RhCo in P-6m2, (11-20) face, 8.0 Å thick layer by revPBE -> net magnetic moment μ 1.37 μB per atom
CoAgCu2 in P-6m2, (11-20) face, 7.8 Å thick layer by vdW-DF-C09 -> net magnetic moment μ 0.41 μB per atom
PaBr4 in I41/amd, (101) face, 11.8 Å thick layer by r²SCAN -> net magnetic moment μ 0.20 μB per atom
CoZn in P6/mmm, (10-10) face, 15.5 Å thick layer by revPBE -> net magnetic moment μ 0.67 μB per atom
Nb2C, film with its surfaces parallel to the (10-10) planes, thickness of about 8 Å, with substitution of the outermost Nb by V by GGA-PBE -> net magnetic moment μ 0.38 μB per atom
MnFe3 in Cmmm, (010) face, 3.9 Å thick layer by optB88-vdW (remark: doubtful) -> net magnetic moment μ 1.66 μB per atom
CoTi in Pm-3m, (110) surface, 8.3 Å film by GGA-PBEsol (remark: doubtful) -> net magnetic moment μ 0.05 μB per atom
L10 CoPt in P4/mmm by GGA-PBE -> net magnetic moment μ 1.11 μB per atom [lab value: net moment = 1.2 μB/atom]
ordered Sr2Zr0.5Ti0.5MnO6 in I4/mmm by LDA (remark: not the ground state) -> net magnetic moment μ 0.30 μB per atom
D03 Fe3Co, (110) face, 8.0 Å thick layer by GGA-PBE -> net magnetic moment μ 2.43 μB per atom
Cd3CoSeS3 in Amm2 by GGA-PBE -> net magnetic moment μ 0.38 μB per atom
BaCoMnGe2 in Fdd2 by GGA-PBE (remark: doubtful) -> net magnetic moment μ 0.38 μB per atom
K2ReICl5 in I4mm by r²SCAN -> net magnetic moment μ 0.33 μB per atom
WMoIrCo5 in Amm2 by LDA -> net magnetic moment μ 0.00 μB per atom
MoTa2VO8 in Cm by r²SCAN -> net magnetic moment μ 0.25 μB per atom
MnZrO3 in R3c by GGA-PBEsol (remark: not the ground state) -> net magnetic moment μ 1.00 μB per atom
VMn3O8 in R-3m, 2D form, 1L by PBE+D3(BJ) -> net magnetic moment μ 0.83 μB per atom
1T-CrTe2, 2D form, 1L by LDA -> net magnetic moment μ 0.79 μB per atom
hcp Co, (10-10) face, 10.8 Å thick layer by GGA-PBE -> net magnetic moment μ 1.67 μB per atom
wolframite-type MnMoO4, (001) face, 7.5 Å thick layer by GGA-PBE (remark: not the ground state) -> net magnetic moment μ 0.83 μB per atom
fct PtFe, (110) face, 7.6 Å thick layer by GGA-PBEsol -> net magnetic moment μ 1.65 μB per atom
FeCoPtNi in Pmm2, (110) face, 4.2 Å thick layer by GGA-PBEsol -> net magnetic moment μ 1.45 μB per atom
Ir5CoAl6 in Cmmm, (010) face, 12.7 Å thick layer by LDA -> net magnetic moment μ 0.00 μB per atom
LiFeVO4 in Cmcm by r²SCAN -> net magnetic moment μ 0.57 μB per atom